First-principles data

At the optB88-vdW level, Re substituting for Sc (ReSc) in rock-salt scandium monosulfide (site fraction 1/16) shows a density of states within about 0.4 eV of the Fermi level of 0.523 states/eV per atom. At the r2SCAN+D3(BJ) level, a neutral Te vacancy defect (VTe) (6-fold site) in TaTe5 [Cmcm] (36-atom host supercell) shows a mean outward shift of the defect site's first shell of neighbours of -0.195 Å and a largest shift of a host atom of 0.414 Å. At the HSE03 level, SbVS4 [C2/m] shows a density of states within about 0.2 eV of the Fermi level of 0.118 states/eV per atom, a spin polarisation near the Fermi level of 40.76 % and a largest spin moment on one atom of 1.756 μB. At the LDA level, Hf2ZrRu3Ge2Si [Amm2] shows a density of states within about 0.4 eV of the Fermi level of 0.477 states/eV per atom. At the DD-r2SCANH level, a neutral In antisite on the Al site (InAl) in InGa2AlP4 [P1] (48-atom host supercell) shows a calculated widest gap near the Fermi level of 2.168 eV and a calculated gap between filled and empty levels of 2.168 eV. At the r2SCAN+D4 level, the (010) surface of Bi3AsSe3 [P21/m] (10.5 Å film) (remark: doubtful: it includes the strain energy of another functional's geometry) shows a surface energy of 0.55 J/m². At the PET-OMat-S (machine-learned potential) level, a neutral Zn antisite on the Cu site (ZnCu) (site 2 of 6) in Mg3Cu8Zn [Cm] (pure-element reservoirs, 36-atom supercell) shows a formation energy of -0.22 eV. According to HSE06, Ti substituting for Ge (TiGe) in stannite copper zinc germanium sulfide (site fraction 1/4) has a lattice constant a of 5.327 Å, a lattice constant c of 10.71 Å, a mean distance from the doped site to its 4 nearest neighbours of 2.276 Å and a change in volume per atom of 0.456 %. At the HSEsol level, the (010) surface of MgCd3SSe3 [Cm] (6.4 Å film) shows a calculated band gap of 2.87 eV. According to MACE-MPA-0 (machine-learned potential), CdSe [P42/mnm] has a volume of 31.6 Å³ per atom. When CdSe (P63mc) is measured, the volume is 28.05 Å³/atom (diffraction). According to r2SCAN+SOC, the Au3InSb2(110) surface [I4/mmm] (slab thickness = 11.2 Å) has a work function of 4.70 eV. According to GAM, the TlMnAsI6(11-20) surface [P312] (slab thickness = 14.6 Å) has an electron affinity of 4.04 eV.